First-principles data

Measurements on unstrained Zn (P63/mmc) find a band gap of 0 eV (a metal, no gap). DFT (LDA) gives hexagonal close-packed Zn (+2% strain along the [0001] axis, no transverse cell relaxation) a calculated bandgap of 0.00 eV.
DFT (r2SCAN) predicts that Pb4IBr7 [Cm] has a ρ of 5.478 g/cc, a mean distance to the closest neighbouring atom of 3.052 Å, a cell length a of 13.88 Å, a lattice parameter b of 9.113 Å, a unit cell dimension c of 9.930 Å and a lattice angle β of the conventional cell of 133.0 deg.
DFT (PBEsol) predicts that CsCl-type AgLa [Pm-3m] (+2% biaxial strain in the (001) plane, other dimensions held) has a mean density of states in a window of roughly ±0.2 eV centred on E_F of 1.082 states/eV per atom and an average v_F of 4.348 10⁵ m/s.
HSEsol gives CdSiN2 [P3m1] (using the ZnSiN2 cell parameters) a calculated bandgap of 1.26 eV.
Experimentally, unstrained GaN (P63mc) has a density of 6.095 g/cm³. Experimentally, unstrained GaN (hexagonal, P63mc) has a = 3.19, c = 5.177 Å (polycrystal, powder X-ray diffraction). DFT (PBEsol) predicts that alpha-GaN (+0.75% (0001) biaxial strain) has a cell length a of 3.205 Å, a unit cell dimension c of 5.165 Å, a ρ of 6.051 g/cc, a mean distance to the closest neighbouring atom of 1.954 Å, a d_min(Ga–first shell) of 1.954 Å and a first-shell Ga bond distance (max.) of 1.955 Å.
Experimentally, BaSi2 (orthorhombic, Pnma) has a highest zone-centre phonon of 486 cm⁻¹ (film, Raman microscopy). SevenNet-0 (machine-learned potential) predicts that BaSi2 [P6/mmm] (P = 1 GPa) (remark: without LO-TO splitting) has a highest phonon wavenumber at q = 0 (without LO–TO splitting) of 257 cm-1.
In the lab, AlAs (F-43m) shows a volume of 22.67 Å³/atom (diffraction). PBE+D3(BJ) gives zincblende AlAs a V/N of 22.8 Å^3/atom.
rev-vdW-DF2 predicts that In2TeSe [P-6m2] has a V/N of 33.2 Å^3/atom.
DFT (LDA) gives Nb3VC3Si [P3m1] (remark: doubtful: it includes the strain energy of another functional's geometry) a ΔE_f of -0.61 eV/atom.
DFT (PBE) gives tr6-CaSi2 (R-3m configuration 2 prior to optimization) a mean density of states in a window of roughly ±0.2 eV centred on E_F of 0.171 states/eV per atom.
PET-OMat-S (machine-learned potential) gives WMo5N6 [C2/m] a lowest Γ-point phonon frequency excluding acoustic modes (imaginary reported as negative) of 127.5 cm-1.
DFT (PBEsol) predicts that CoRhAl2 [P4/mmm] (using the RuRhAl2 cell parameters) has a direction-averaged ρλ of 17.46 10⁻¹⁶ Ω m², a product of resistivity and electron mean free path in the ab plane of 18.11 10⁻¹⁶ Ω m² and an out-of-plane (c-axis) ρλ product of 16.29 10⁻¹⁶ Ω m².
DFT (r2SCAN) predicts that TlBiCr2O6 [Pmm2] has a net magnetization of 0.40 Bohr magnetons per atom.
DFT (PBEsol) gives Ga2AlPAs2 [Cm] (-2% (001) biaxial strain) a directionally averaged hole effective mass (harmonic mean) of 0.185 m0, a strain-induced change in total energy of 8.091 meV per atom and an avg. in-plane stress (+ = tension) of -2.938 GPa.
DFT (PBE) predicts that WMoO6 [P4/mmm] (P = 5 GPa) (remark: doubtful) has a mean density of states in a window of roughly ±0.2 eV centred on E_F of 0.104 states/eV per atom.
HSE06@PBE gives an ultrathin sheet of MoSSe (ε_biax = +1% in plane) (remark: doubtful) a CBM depth below vacuum of 3.54 eV.